Computed values

Crystal, Symmetry, System, experiment, Functional, Remark, Result
WSi2 (tungsten silicide), #70, -, WSi2 (I4/mmm): volume 13.48 Å³/atom (diffraction), r²SCAN, -, mean atomic volume 13.4 Å3/atom
Na5CuO4, #12, -, -, r²SCAN, without LO-TO splitting, highest-frequency Γ mode without LO–TO splitting 531 cm^-1
CoPtCu10, #12, -, -, LDA, doubtful: it includes the strain energy of another functional's geometry, excess enthalpy over a mechanical mixture of Cmmm PtCu5 and Cmmm CoCu5 10.55 meV/atom
Y2PdNiAl4, #38, using the Y2PdAuAl4 cell parameters, -, HSEsol, -, calculated band gap Eg 0.00 eV
LaOBr (lanthanum oxide bromide), #129, pressurized to 1 GPa, -, HSE, without LO-TO splitting, highest-frequency Γ mode without LO–TO splitting 462 cm^-1
SnCdS2, #5, -, -, WC, -, calculated Eg (direct) 1.084 eV
In3Al2P4Sb, #160, -, -, r²SCAN, -, formation energy from the elements -0.38 eV atom⁻¹
MoSiGe, #153, "(0001) biaxial strain, ε = -0.75%", -, GGA-PBEsol, doubtful: the gap is so narrow that the bands may be crossed or inverted, calculated band gap Eg 0.03 eV
Ta3Mo3Al2C4, #156, -, -, PET-MAD-S 1.6 (machine-learned potential), -, minimum optical phonon frequency ω_min at the Γ point (imaginary modes negative) 51.13 cm^-1
Mg3BeP2N6, #1, -, -, LDA, -, calculated band gap Eg 4.11 eV
LiZrPdIn, F-43m, -, -, DD-RSH-CAM, -, calculated band gap Eg 0.63 eV
Cd2Ag3, Immm, -, -, SevenNet-l3i5 (machine-learned potential), without LO-TO splitting, highest-frequency Γ mode without LO–TO splitting 128 cm^-1
Y3Se2SF3, R32, -, -, r²SCAN+D3(BJ), -, formation energy from the elements -3.28 eV atom⁻¹
Al4NAs3, #38, "(001) biaxial strain, ε = +1%", -, r²SCAN, -, mean atomic volume 19.3 Å3/atom
Bi2O2Se, I4/mmm, "+1% uniaxial strain along [100], other dimensions held", -, HSE, -, calculated Eg (direct) 1.980 eV
Na2Mg2Si2O7, #162, -, -, r²SCAN, doubtful, hole effective mass (harmonic mean over directions) 1.710 m₀
CsClF6, #166, -1% uniaxial deformation along [11-20], -, HISS, -, calculated band gap Eg 5.19 eV
TaNb3As2P2, #8, -, -, GGA-PBEsol, -, minimum optical phonon frequency ω_min at the Γ point (imaginary modes negative) 133.3 cm^-1
HfH2SeS, #12, -, -, HSE06+D3(BJ), -, formation energy from the elements -0.98 eV atom⁻¹
In2Ga2As3Sb, #156, "(0001) biaxial strain, ε = +1%", -, GGA-PBEsol, -, mean atomic volume 27.3 Å3/atom
TiCu2, P4/nmm, -, -, PET-MAD-S 1.6 (machine-learned potential), -, formation energy from the elements -0.06 eV atom⁻¹
VWC, #157, -, -, r²SCAN+SOC, -, formation energy from the elements -0.37 eV atom⁻¹
Pd2PtTeS4Se, #1, -, -, r²SCAN+D3(BJ), -, calculated band gap Eg 0.00 eV
Sc3AuGa2AlGe2, Amm2, -, -, HSE, -, formation energy from the elements -0.69 eV atom⁻¹